DFT results

MgS<sub>3</sub>Zn<sub>2</sub> (P3m1, #156), at 1 GPa by DFT (LDA) → calculated smallest valence-to-conduction band gap at the same k-point 2.515 eV
Co<sub>7</sub>Ga (Fm-3m, #225) by hybrid DFT (HSE06) → magnetic moment 1.5 μB per atom
Ni<sub>5</sub>Ta (P-62m, #189) by DFT-PBEsol → lowest optical phonon frequency at Γ (imaginary shown as negative) 142.9 cm-1
Au, +1.5% uniaxial strain along [001] by WC → product of resistivity and electron mean free path in the ab plane 8.431 10⁻¹⁶ Ω m², ρ<sub>0λ</sub> along c 8.370 10⁻¹⁶ Ω m²
Al<sub>3</sub>GaInN<sub>5</sub> (R3m, #160), -1.5% biaxial strain in the (0001) plane by DFT-PBEsol → lowest optical phonon frequency at Γ (imaginary shown as negative) 72.77 cm-1, orientation-averaged phonon thermal conductivity at 300 K 84.85 W m-1 K-1, in-plane (⊥ c) lattice thermal conductivity at 300 K 111.7 W m-1 K-1, directionally averaged lattice thermal conductivity at 300 K without isotope scattering 87.43 W m-1 K-1
tetragonal AgGaS<sub>2</sub>, -3% biaxial strain in the (110) plane by DD-r2SCANH → calculated electronic band gap 2.7 eV [lab value: unstrained AgGaS2 (chalcopyrite, I-42d): band gap = 2.64 eV]
BaSr2Tl3S3Cl3 (Cm) by M06-2X → calculated electronic band gap 5.4 eV
AlPd<sub>3</sub> (R-3m, #166) by MACE-MPA-0 (machine-learned potential) → V/N 15 A^3/atom
Al<sub>2</sub>MgSe<sub>4</sub> (P-42m, #111) by PET-OMAD-S (machine-learned potential) → V/N 25 A^3/atom
Al<sub>2</sub>GaLaPt (I4mm, #107) by DFT (r2SCAN) → ρ<sub>0λ</sub> along c 21.50 10⁻¹⁶ Ω m²
Ti10CdIn (C2/m) by DFT (r2SCAN) → average bond length from In to its 12 closest atoms 2.956 Å, average bond length from Cd to its 12 closest atoms 2.954 Å
AuNiPb<sub>2</sub> (P-3m1, #164), -2.4% biaxial strain in the (10-10) plane by DFT-PBEsol (remark: doubtful) → E<sub>strained</sub> − E<sub>unstrained</sub> 9.787 meV/atom
BaCdSn (Imm2, #44) by DFT (r2SCAN) → ΔE<sub>f</sub> -0.6 eV per atom
AsBiO<sub>4</sub> (Pbcn, #60) by DFT-PBEsol → V/N 13 A^3/atom [lab value: AsBiO4 (P21/c): volume = 13.35 Å³/atom (diffraction)]
Hf<sub>2</sub>N<sub>2</sub>Se (C2/m, #12) by hybrid DFT (HSE06) → V/N 15 A^3/atom
CdCu<sub>2</sub>SSeSiTe<sub>2</sub> (Cm, #8), +1.2% shear strain between [100] and [010] by DFT-PBEsol → lowest optical phonon frequency at Γ (imaginary shown as negative) 40.61 cm-1
Al<sub>3</sub>GaMo<sub>4</sub>Zr<sub>4</sub> (Amm2, #38) by SOGGA11 → V/N 18 A^3/atom
Mo<sub>2</sub>Si<sub>4</sub>TaTi (Pmm2, #25), +1.5% uniaxial strain along [010] by PET-OMAD-S (machine-learned potential) → V/N 15 A^3/atom
AgPdZr (I4mm, #107) by r2SCAN+SOC → electronic DOS in a window of about ±0.2 eV centered on the Fermi energy 0.425 states/eV per atom, average band velocity magnitude at E<sub>F</sub> 4.891 10⁵ m/s
K2BeGeCl6 (R3) by DFT (r2SCAN) → ΔE<sub>f</sub> -1.7 eV per atom
β-Sn, +2% biaxial strain in the (110) plane, other dimensions held by DFT (r2SCAN) → mean nearest-neighbor separation 3.073 Å, shortest bond length from Sn to its first coordination sphere 3.073 Å, longest Sn–neighbour distance in the first coordination sphere 3.270 Å
Ti4LiCu (Cmmm) by hybrid DFT (HSE06) → ΔE<sub>f</sub> 0.0 eV per atom
AlCuRh<sub>2</sub> (P4mm, #99) by MS-B86bl → electronic DOS in a window of about ±0.2 eV centered on the Fermi energy 0.816 states/eV per atom, average band velocity magnitude at E<sub>F</sub> 3.099 10⁵ m/s
GaS (R-3m, #166) by r2SCAN0 → calculated smallest valence-to-conduction band gap at the same k-point 3.614 eV [lab value: GaS (3-layer polytype, R-3m): band gap = 2.55 eV (film, room-temperature photoluminescence)]
F<sub>6</sub>NS<sub>2</sub>Sb (C2/m, #12) by rVV10 (remark: without LO-TO splitting) → highest-frequency Γ mode without LO–TO splitting 1471 cm-1
AlMg<sub>2</sub>Rh<sub>4</sub>Si (P4/mmm, #123) by DFT-PBEsol → ρ(300 K) 4 μΩ cm
CdLa<sub>3</sub>Sn<sub>2</sub>Zn (Imm2, #44) by DFT (r2SCAN) → average bond length from Cd to its 3 closest atoms 2.747 Å
SrRuP (P4/nmm), -1.6% biaxial strain in the (001) plane by DFT-PBEsol → electronic DOS in a window of about ±0.2 eV centered on the Fermi energy 0.581 states/eV per atom, E<sub>strained</sub> − E<sub>unstrained</sub> 6.576 meV/atom, average in-plane stress (tensile positive) -2.818 GPa
H<sub>3</sub>Na<sub>2</sub>Rb (Immm, #71), +1.5% uniaxial strain along [001], other dimensions held by DFT (r2SCAN) → lowest optical phonon frequency at Γ (imaginary shown as negative) 74.10 cm-1
Ba<sub>3</sub>Hf<sub>2</sub>O<sub>9</sub>Pb (P-3m1, #164) by PBEsol0 → calculated electronic band gap 5.7 eV
CuMgPd<sub>2</sub> (P4/mmm, #123) by PET-OMAD-S (machine-learned potential) (remark: doubtful: it relaxed to a cell whose proportions differ from the given one's by over 8%) → C<sub>44</sub> 85.80 GPa, Poisson's ratio (Voigt–Reuss–Hill average) 0.343, longitudinal sound speed in the polycrystalline material 4.671 km s⁻¹, polycrystalline transverse sound velocity 2.285 km s⁻¹, Debye temperature Θ<sub>D</sub> from the average sound velocity 316.6 K
Mg2SnTe2Se2 (P2), at 6 GPa by DFT (r2SCAN) → lowest optical phonon frequency at Γ (imaginary shown as negative) 48.75 cm-1